First-principles data

| crystal | space group | observed | theory | E_f [eV atom⁻¹] |
|---|---|---|---|---|
| Li6Mn7O16 | C2/m | - | r2SCAN+U | -2.02 |
| Zn4TlP3 | P4/mmm | - | r2SCAN | -0.19 |
| GaIrI6 | F222 | - | r2SCAN+D4 | -0.34 |
| LaCdPO | R-3m | - | HSE06 | -1.90 |
| CsPbI3 | Fddd | CsPbI3 (Pnma): formation enthalpy -1.117 eV/atom (solution calorimetry in DMSO) | r2SCAN+rVV10 | -1.10 |
| Ni2FeCl7 | P1 | - | r2SCAN+rVV10 | -1.10 |
| NaHgO | I4/mmm | - | r2SCAN+rVV10 | -0.98 |
| Ti2GaC MAX phase | - | - | r2SCAN | -0.85 |